Calculated properties

Sn<sub>3</sub>ZrHf<sub>2</sub>N<sub>8</sub> [P1], neutral nitrogen vacancy (V<sub>N</sub>) (site 5 of 8), simulation box of 28 atoms by GGA-PBEsol => theoretical largest gap near E<sub>F</sub> 0.694 eV, theoretical energy of the lowest unoccupied state relative to the highest occupied state 0.000 eV
GeSi<sub>2</sub>N<sub>4</sub> [Cc] by HSEsol => theoretical largest gap near E<sub>F</sub> 4.973 eV, theoretical energy of the lowest unoccupied state relative to the highest occupied state 4.973 eV
Al<sub>5</sub>GaN<sub>6</sub> [Cm] by HSE06@PBE => theoretical largest gap near E<sub>F</sub> 4.887 eV, theoretical energy of the lowest unoccupied state relative to the highest occupied state 4.887 eV
Al<sub>3</sub>GaN<sub>4</sub> [C222], neutral nitrogen vacancy (V<sub>N</sub>) (next to 2 Al and 2 Ga), biaxially strained by -2.4% in the (110) plane ({100} in cubic notation), cell of 32 atoms by HSEsol (remark: doubtful: the run may have ended in a false, metastable or unconverged electronic or spin state) => theoretical largest gap near E<sub>F</sub> 2.311 eV, theoretical energy of the lowest unoccupied state relative to the highest occupied state 0.000 eV, net μ<sub>spin</sub> per cell 0.000 μB, largest on-site spin moment 0.000 μB; vs experiment: Al0.75Ga0.25N (alloy, wurtzite, P63mc): band gap 5.25 eV (film, 300 K, deep-UV photoluminescence)
CeTh<sub>2</sub>O<sub>6</sub> [Immm] by HSE06 hybrid DFT => theoretical largest gap near E<sub>F</sub> 3.578 eV, theoretical energy of the lowest unoccupied state relative to the highest occupied state 3.578 eV
scandium tantalate [I-4m2], fluorine incorporated on the oxygen sublattice (F<sub>O</sub>) (next to 1 Sc and 2 Ta), F doping level: 5% by GGA-PBEsol => theoretical largest gap near E<sub>F</sub> 2.978 eV, theoretical energy of the lowest unoccupied state relative to the highest occupied state 0.000 eV
Zn<sub>2</sub>MgTe<sub>3</sub> [P3m1] by PBEsol+D3(BJ) => theoretical largest gap near E<sub>F</sub> 1.254 eV, theoretical energy of the lowest unoccupied state relative to the highest occupied state 1.254 eV
Ge<sub>3</sub>Si [P3m1] by HSE06@PBE => theoretical largest gap near E<sub>F</sub> 0.792 eV, theoretical energy of the lowest unoccupied state relative to the highest occupied state 0.792 eV
Zn2SiO4 [I-42d] by DFT-LDA => theoretical largest gap near E<sub>F</sub> 2.880 eV, theoretical energy of the lowest unoccupied state relative to the highest occupied state 2.880 eV; vs experiment: Zn2SiO4 (willemite, R-3): band gap 5.4 eV
AlGa<sub>2</sub>ScN<sub>4</sub> [P-42m], yttrium incorporated on the scandium sublattice (Y<sub>Sc</sub>), 1/4 substitution by DFT-LDA => theoretical largest gap near E<sub>F</sub> 2.297 eV, theoretical energy of the lowest unoccupied state relative to the highest occupied state 2.297 eV
MgZn3O4 [P-43m], neutral Zn vacancy, 32-atom cell by GGA-PBE => theoretical largest gap near E<sub>F</sub> 1.428 eV, theoretical energy of the lowest unoccupied state relative to the highest occupied state 0.000 eV; vs experiment: MgZn3O4 (alloy, P63mc): band gap 3.83 eV (film, optical absorption)
MoWSe<sub>4</sub> [P-6m2], neutral selenium vacancy (V<sub>Se</sub>) (next to 3 W), simulation box of 24 atoms by DFT-LDA => theoretical largest gap near E<sub>F</sub> 0.489 eV, theoretical energy of the lowest unoccupied state relative to the highest occupied state 0.489 eV; vs experiment: Mo0.5W0.5Se2 (monolayer, P63/mmc): optical gap 1.57 eV (monolayer, 300 K, photoluminescence)
Zn<sub>2</sub>MgO<sub>3</sub> [P3m1], neutral oxygen vacancy (V<sub>O</sub>) (site 5 of 6), simulation box of 36 atoms by HSE06@PBE => theoretical largest gap near E<sub>F</sub> 1.588 eV, theoretical energy of the lowest unoccupied state relative to the highest occupied state 1.588 eV; vs experiment: Zn2MgO3 (alloy, P63mc): band gap 3.99 eV (film, optical transmission)
Li<sub>2</sub>NaKSe<sub>2</sub> [P4mm] by HSEsol => theoretical largest gap near E<sub>F</sub> 2.993 eV, theoretical energy of the lowest unoccupied state relative to the highest occupied state 2.993 eV
HfSnO4 [Pmma], N substituting for O (next to 1 Hf and 1 Sn), 6.25% N by PBE0 => theoretical largest gap near E<sub>F</sub> 3.594 eV, theoretical energy of the lowest unoccupied state relative to the highest occupied state 3.594 eV, net μ<sub>spin</sub> per cell 1 μB, largest on-site spin moment 0.600 μB
GaIn<sub>4</sub>P<sub>4</sub>As [Cm], selenium incorporated on the phosphorus sublattice (Se<sub>P</sub>) (site 1 of 4), 1/12 substitution by rSCAN => theoretical largest gap near E<sub>F</sub> 0.324 eV, theoretical energy of the lowest unoccupied state relative to the highest occupied state 0.000 eV
SnHfSi<sub>2</sub>O<sub>8</sub> [Cmm2], neutral oxygen vacancy (V<sub>O</sub>) (site 4 of 4), simulation box of 24 atoms by HSE06@PBE => theoretical largest gap near E<sub>F</sub> 2.417 eV, theoretical energy of the lowest unoccupied state relative to the highest occupied state 2.417 eV
GeBiSbTe4, isolated sheet by DFT-LDA => theoretical largest gap near E<sub>F</sub> 0.306 eV, theoretical energy of the lowest unoccupied state relative to the highest occupied state 0.306 eV
In<sub>4</sub>Se<sub>3</sub>S [P3m1], neutral native selenium interstitial (Se<sub>i</sub>), simulation box of 32 atoms by PBE0@PBE => theoretical largest gap near E<sub>F</sub> 1.679 eV, theoretical energy of the lowest unoccupied state relative to the highest occupied state 1.679 eV
ZnMgO<sub>2</sub> [P3m1], neutral oxygen vacancy (V<sub>O</sub>) (site 5 of 6), simulation box of 48 atoms by DFT-LDA => theoretical largest gap near E<sub>F</sub> 1.433 eV, theoretical energy of the lowest unoccupied state relative to the highest occupied state 1.433 eV; vs experiment: Mg0.5Zn0.5O (alloy): band gap 4.5 eV (film, metastable solid solution)
AlGaAs<sub>2</sub> [Cm] by GGA-PBE => theoretical largest gap near E<sub>F</sub> 1.004 eV, theoretical energy of the lowest unoccupied state relative to the highest occupied state 1.004 eV
SnGeSSe3, sheet by DFT-LDA => theoretical largest gap near E<sub>F</sub> 0.211 eV, theoretical energy of the lowest unoccupied state relative to the highest occupied state 0.211 eV
ScNa2CPO7 [P21/m], point defect Ge_{P}, 1 of 4 replaced by GGA-PBE => theoretical largest gap near E<sub>F</sub> 4.528 eV, theoretical energy of the lowest unoccupied state relative to the highest occupied state 0.000 eV
MoWSe<sub>2</sub>Te<sub>2</sub> [P-6m2], at a (0001) biaxial strain of +1.2% by LDA (VWN) => theoretical largest gap near E<sub>F</sub> 0.670 eV, theoretical energy of the lowest unoccupied state relative to the highest occupied state 0.670 eV
magnesium fluoride [Imma], neutral native fluorine interstitial (F<sub>i</sub>), simulation box of 24 atoms by GGA-PBE => theoretical largest gap near E<sub>F</sub> 5.835 eV, theoretical energy of the lowest unoccupied state relative to the highest occupied state 0.627 eV; vs experiment: undoped MgF2 (P42/mnm): band gap 12.4 eV (reflectance)
Hg<sub>3</sub>CdMgS<sub>5</sub> [Imm2], silver incorporated on the mercury sublattice (Ag<sub>Hg</sub>) (site 3 of 3), Ag doping level: 16.7% by HSE06 hybrid DFT => theoretical largest gap near E<sub>F</sub> 1.199 eV, theoretical energy of the lowest unoccupied state relative to the highest occupied state 0.000 eV
GeSiO<sub>4</sub> [C2], nitrogen incorporated on the oxygen sublattice (N<sub>O</sub>) (site 2 of 5), N doping level: 12.5% by HSE06 hybrid DFT (remark: doubtful) => theoretical largest gap near E<sub>F</sub> 2.945 eV
InScYN<sub>3</sub> [P3m1], hafnium incorporated on the yttrium sublattice (Hf<sub>Y</sub>), 1/4 substitution by r2SCAN meta-GGA => theoretical largest gap near E<sub>F</sub> 1.381 eV, theoretical energy of the lowest unoccupied state relative to the highest occupied state 0.000 eV
TiHf<sub>3</sub>Si<sub>2</sub>C<sub>6</sub> [P31m], aluminum incorporated on the silicon sublattice (Al<sub>Si</sub>), 1/6 substitution by r2SCAN meta-GGA => theoretical largest gap near E<sub>F</sub> 0.202 eV, theoretical energy of the lowest unoccupied state relative to the highest occupied state 0.000 eV
stishovite (silicon dioxide), neutral silicon vacancy (V<sub>Si</sub>), simulation box of 24 atoms by GGA-PBEsol (remark: doubtful: the moment doesn't fit the electron count, so bands are partly filled on this k-mesh) => theoretical largest gap near E<sub>F</sub> 5.558 eV, theoretical energy of the lowest unoccupied state relative to the highest occupied state 0.000 eV; vs experiment: undoped SiO2 (P42/mnm): optical gap 8.75 eV (single crystal, 290 K, optical absorption threshold)
GeSi3O8 [C2] by r2SCAN meta-GGA => theoretical largest gap near E<sub>F</sub> 5.616 eV, theoretical energy of the lowest unoccupied state relative to the highest occupied state 5.616 eV
CdTe [P3m1], neutral Te vacancy, 36-atom cell by PBEsol+D3(BJ) => theoretical largest gap near E<sub>F</sub> 1.206 eV, theoretical energy of the lowest unoccupied state relative to the highest occupied state 1.206 eV; vs experiment: undoped CdTe (zincblende, F-43m): band gap 1.49 eV (298 K, direct)